Crystal & Space group & System & Method & Remark & Result & observed \\
\hline
monoclinic TiZrSe$_{2}$Te$_{2}$ & P2/m & -1.6% biaxial strain parallel to (001) & LAK & - & density of states within about 0.2 eV of the Fermi energy 0.234 states/eV per atom & - \\
L21 InCo$_{2}$Fe & - & +2% uniaxial deformation along [111] & PBE & - & avg. Fermi velocity v$_{F}$ 5.376 10⁵ m/s; maximum spin magnetic moment on a single atom 2.870 μ_B & - \\
rhombohedral NiO & R-3m & -1.2% uniaxial deformation along [0001] & rigid-ion Morse (force field) & - & mean atomic volume 9.1 A^3/atom & unstrained NiO (Fm-3m): volume = 9.11 Å³/atom (diffraction) \\
trigonal Al$_{2}$BP$_{3}$ & P3m1 & - & PET-OMAD-S (machine-learned potential) & - & mean atomic volume 17.4 A^3/atom & - \\
tetragonal Cu$_{3}$IrTi$_{4}$ & P4/mmm & - & MACE-MPA-0 (machine-learned potential) & without LO-TO splitting & highest-frequency Γ mode without LO–TO splitting 251 cm^-1 & - \\
2H delafossite InCuO$_{2}$ & - & under biaxial strain of -3.6% in the (0001) plane, other dimensions fixed & PBEsol & - & strain energy 33.08 meV per atom; average of the two in-plane principal stresses (tension taken as positive) -10.94 GPa & - \\
BN & Fmm2 & -1.2% uniaxial strain along [100] & GFN1-xTB (tight binding) & - & mean atomic volume 9.2 A^3/atom & unstrained BN (F-43m): volume = 5.91 Å³/atom (diffraction) \\
monoclinic Al$_{3}$Cu$_{3}$Ru$_{4}$ & C2/m & +1.5% biaxial strain parallel to (001) & LDA & - & density of states within about 0.2 eV of the Fermi energy 0.829 states/eV per atom & - \\
WP2 & C2/m & +2% biaxial strain in the (100) plane & PET-OMat-S (machine-learned potential) & - & mean atomic volume 15.3 A^3/atom & unstrained WP2 (C2/m): volume = 14.60 Å³/atom (diffraction) \\
trigonal Sn$_{2}$CuAu & P-3m1 & - & LAK & - & density of states within about 0.2 eV of the Fermi energy 0.297 states/eV per atom; avg. Fermi velocity v$_{F}$ 12.22 10⁵ m/s & - \\
cubic RuBaO$_{3}$ & - & - & HSE06 & - & maximum spin magnetic moment on a single atom 1.356 μ_B & - \\
triclinic SiGe$_{3}$N$_{4}$O$_{2}$ & P1 & uniaxially strained by +1.6% along [010], zero transverse strain & PBE & - & electron effective mass m* 0.36 m_e & - \\